Computed values

Crystal & Symmetry & System & Method & Remark & Result & experiment \\
\hline
ordered Hg$_{0.5}$Zn$_{0.5}$S & Cm & uniaxially strained by -1.5% along [010] & r2SCAN meta-GGA & - & cell volume per atom 23 A^3/atom & - \\
Ge2Sc2Se5 & P-3m1 & - & rev-vdW-DF2 & - & cell volume per atom 23 A^3/atom & - \\
rock-salt LiBr & Fm-3m & at 1 GPa & r2SCAN meta-GGA & - & melting temperature T$_{m}$ 989.0 K & LiBr (Fm-3m) at ambient pressure: melting point = 823 K (evaluated literature value) \\
Hf3V5N8 & Pmm2 & - & DFT (PBEsol) & - & electronic density of states near the Fermi level (within about 0.4 eV) 0.471 states/eV per atom & - \\
Ni3Sn2Bi2 & Cm & -1% uniaxial strain along [100] & DFT (PBE) & - & a 12.56 Å; unit cell dimension b 4.160 Å; unit-cell parameter c 5.484 Å; density 9.935 g cm⁻³; average distance from each atom to its closest neighbor 2.643 Å; smallest first-neighbour distance of nickel 2.550 Å & - \\
H$_{2}$FeSeO$_{5}$ & C2/c & - & RPBE+U & - & maximum atom-resolved spin moment 3.764 Bohr magnetons & - \\
ZnSiN2 & P3m1 & at 3 GPa & HSE06 hybrid DFT & - & theoretical minimum direct band gap 1.936 eV & - \\
Cs$_{2}$Pb$_{2}$Cl$_{5}$Br & Cmmm & - & PET-OMat-S (machine-learned potential) & without LO-TO splitting & highest phonon wavenumber at q = 0 (without LO–TO splitting) 227 cm⁻¹ & - \\
CdZnSSe & P3m1 & under an applied pressure of 6 GPa & MACE-MPA-0+D3(BJ) (machine-learned potential) & - & cell volume per atom 22 A^3/atom & - \\
CaVO2Se & Amm2 & - & CHGNet 0.3.0 (machine-learned potential) & - & cell volume per atom 16 A^3/atom & - \\
ordered Ta$_{0.5}$Nb$_{0.5}$Co$_{3}$ & P4/mmm & - & r2SCAN meta-GGA & - & electronic density of states near the Fermi level (within about 0.2 eV) 0.724 states/eV per atom & - \\
Cd$_{3}$Zn$_{3}$S$_{4}$Se$_{2}$ & P3m1 & - & DFT (PBE) & - & ΔE$_{f}$ -0.7 eV atom⁻¹ & - \\
ordered Hf$_{0.5}$Ti$_{0.5}$O$_{2}$ & I$\bar{4}$m2 & +2.25% shear, axes [110] and [001] & DFT (PBE) & doubtful: the cells may differ in a second way, such as a distortion that only some of them made, so their differences needn't come from the stated change & average distance from each atom to its closest neighbor 1.949 Å; smallest first-neighbour distance of oxygen 1.893 Å & - \\
CaAgAs (calcium silver arsenide) & P6$_{3}$/mmc & cell parameters taken from CaAuAs & DFT (PBEsol) & without LO-TO splitting & highest phonon wavenumber at q = 0 (without LO–TO splitting) 224 cm⁻¹ & - \\
Fe$_{3}$Co$_{3}$PtNi$_{5}$ intermetallic & Pm & uniaxially strained by +1.2% along [001] & DFT (PBEsol) & - & magnetic moment 1.4 μB per atom & - \\
YIn2AlN4 & I4/mmm & - & HSE06 hybrid DFT & - & theoretical bandgap energy 1.0 eV & - \\
ordered Mg$_{0.5}$Zn$_{0.5}$F$_{2}$ & Cmmm & - & DFT-LDA & - & a 6.475 Å; unit cell dimension b 6.506 Å; unit-cell parameter c 3.048 Å; density 4.285 g cm⁻³; average distance from each atom to its closest neighbor 1.965 Å; smallest first-neighbour distance of magnesium 1.953 Å & - \\
niobia & Pbam & uniaxially strained by +1% along [010] & r2SCAN meta-GGA & - & static dielectric constant ε$_{0}$ 20 & unstrained Nb2O5 (amorphous): static permittivity = 40 \\
GaAl3N4 & P3m1 & +3% biaxial strain in the (0001) plane, other dimensions held & GW (G₀W₀@PBE) & - & theoretical bandgap energy 4.3 eV & Al0.75Ga0.25N (alloy, wurtzite, P63mc): band gap = 5.25 eV (film, 300 K, deep-UV photoluminescence) \\
Sc$_{2}$Ge$_{2}$S$_{5}$ & - & two-dimensional structure & HSEsol & - & theoretical minimum direct band gap 1.456 eV & - \\
WMoS$_{2}$Se$_{2}$ & P$\bar{3}$m1 & uniaxially strained by +1% along [1$\bar{1}$00] & GFN1-xTB (tight binding) & doubtful: it relaxed to a cell whose proportions differ from the given one's by over 8% & effective mass of electrons 0.63 m₀ & - \\
NaCuTiN$_{2}$ (sodium copper titanium nitride) & P$\bar{4}$m2 & - & DFT (PBEsol) & - & ΔE$_{f}$ -0.7 eV atom⁻¹ & - \\
PdAuSn8 & C222 & +2% biaxial strain in the (001) plane, other dimensions held & AM05 & doubtful: the k-mesh, or the interpolation on it, may be too coarse & electronic density of states near the Fermi level (within about 0.2 eV) 0.422 states/eV per atom & - \\
MnPtSb (manganese platinum antimonide) & P4/nmm & - & PET-OMat-S (machine-learned potential) & - & relative energy E$_{rel}$ (reference: F$\bar{4}$3m ordering) 228.2 meV/atom & - \\
Mn$_{2}$CoNi intermetallic & Pmmm & - & r2SCAN meta-GGA & - & electronic density of states near the Fermi level (within about 0.4 eV) 0.800 states/eV per atom; spin polarisation of the electronic states near the Fermi level -44.16 %; maximum atom-resolved spin moment 3.451 Bohr magnetons & - \\
CoSi2 & P-3m1 & at 4 GPa & r2SCAN meta-GGA & - & electronic density of states near the Fermi level (within about 0.2 eV) 0.486 states/eV per atom; Fermi-surface average of v$_{F}$ 4.782 10⁵ m/s & - \\
SnSi$_{5}$C$_{6}$ & P3m1 & - & DFT (PBE) & - & elastic stiffness coefficient c$_{13}$ 55.33 GPa; elastic stiffness coefficient c$_{33}$ 480.4 GPa; elastic stiffness coefficient c$_{44}$ 128.0 GPa & - \\
IrNi$_{3}$Si$_{4}$ (iridium nickel silicide) & Pm & -1.5% (010) biaxial strain & r2SCAN meta-GGA & - & electronic density of states near the Fermi level (within about 0.2 eV) 0.259 states/eV per atom; strain energy E$_{s}$ 3.620 meV/atom; average in-plane stress (σ$_{xx}$ + σ$_{yy}$)/2 (tensile > 0) -3.333 GPa & - \\
BN & - & sheet & rSCAN & - & valence band maximum below the vacuum level 6.1 eV & - \\
AuTlTe$_{2}$ (gold thallium telluride) & I$\bar{4}$m2 & -1.5% (001) biaxial strain & DFT (PBEsol) & - & strain perpendicular to the (001) plane 1.689 % & - \\
ordered In$_{0.5}$Ga$_{0.5}$N & P3m1 & - & GW (G₀W₀@PBE) & - & theoretical bandgap energy 1.0 eV & In0.5Ga0.5N (alloy, wurtzite, P63mc): band gap = 1.75 eV (film, 295 K, optical absorption) \\
Mn$_{3}$Co$_{6}$Ga$_{2}$Ge (manganese cobalt gallium germanide) & P$\bar{3}$m1 & uniaxially strained by -4.5% along [11$\bar{2}$0] & DFT (PBE) & doubtful & electronic density of states near the Fermi level (within about 0.4 eV) 0.552 states/eV per atom; spin polarisation of the electronic states near the Fermi level 58.27 %; strain energy E$_{s}$ 18.65 meV/atom & - \\